First-principles data

[DFT-LDA] Cs2ZrBr3I3 in R3m, neutral Zr vacancy, 36-atom cell: calculated largest energy gap near the Fermi level = 0.591 eV, calculated HOMO-LUMO energy gap ΔEHL = 0.199 eV
[DFT (PBE)] GaAl4As5 in No. 82, neutral vacancy on the arsenic sublattice (V_As) (next to 3 Al and 1 Ga), 30-atom cell: calculated largest energy gap near the Fermi level = 0.754 eV, calculated HOMO-LUMO energy gap ΔEHL = 0.000 eV
[HSE06@PBE] WMoS3Te in P3m1: calculated largest energy gap near the Fermi level = 0.915 eV, calculated HOMO-LUMO energy gap ΔEHL = 0.915 eV
[PBE+D3(BJ)] Ga2Al3P3As2 in No. 8, neutral vacancy on the gallium sublattice (V_Ga) (next to 2 As and 2 P), 30-atom cell (remark: doubtful: the moment doesn't fit the electron count, so bands are partly filled on this k-mesh): calculated largest energy gap near the Fermi level = 1.161 eV, calculated HOMO-LUMO energy gap ΔEHL = 0.000 eV
[vdW-DF-cx] GeAsSe, aluminum dopant on a germanium site (Al_Ge) (site 2 of 2) in a sheet, 1 in 8: calculated largest energy gap near the Fermi level = 1.724 eV, calculated HOMO-LUMO energy gap ΔEHL = 0.000 eV
[r2SCAN meta-GGA] LuH3O3 in No. 173, zirconium dopant on a lutetium site (Zr_Lu), 1 in 4: calculated largest energy gap near the Fermi level = 3.065 eV, calculated HOMO-LUMO energy gap ΔEHL = 0.194 eV
[DFT (PBEsol)] ZrTiO4 in No. 51, niobium dopant on a titanium site (Nb_Ti), 25% Nb: calculated largest energy gap near the Fermi level = 2.310 eV, calculated HOMO-LUMO energy gap ΔEHL = 0.000 eV; vs experiment: undoped ZrTiO4 (alloy, Pbcn): band gap 3.65 eV (diffuse reflectance at room temperature)
[rSCAN] InAlS3 in R3c, neutral Al vacancy, 30-atom cell: calculated largest energy gap near the Fermi level = 1.988 eV, calculated HOMO-LUMO energy gap ΔEHL = 0.000 eV
[PBE+U] NiO in No. 166, copper dopant on a nickel site (Cu_Ni), 1 in 14: calculated largest energy gap near the Fermi level = 2.341 eV, calculated HOMO-LUMO energy gap ΔEHL = 0.000 eV; vs experiment: undoped NiO (R-3m): band gap 4.0 eV (powder, O K-edge x-ray emission and absorption)
[DFT (PBEsol)] GeSi2N4 in No. 6, carbon dopant on a nitrogen site (C_N) (site 3 of 8), 1 in 16: calculated largest energy gap near the Fermi level = 2.817 eV, calculated HOMO-LUMO energy gap ΔEHL = 0.506 eV
[HSE06@PBE] alpha-cristobalite SiO2 in P41212, neutral Si vacancy, 24-atom cell: calculated largest energy gap near the Fermi level = 3.669 eV, calculated HOMO-LUMO energy gap ΔEHL = 2.158 eV, total spin magnetic moment of the cell = 4 Bohr magnetons, maximum local spin moment = 0.570 Bohr magnetons; vs experiment: undoped SiO2 (amorphous, fused silica): band gap 9.0 eV (298 K)
[DFT (PBE)] vacancy-ordered double perovskite Rb2PtCl6 in Fm-3m: calculated largest energy gap near the Fermi level = 1.816 eV, calculated HOMO-LUMO energy gap ΔEHL = 1.816 eV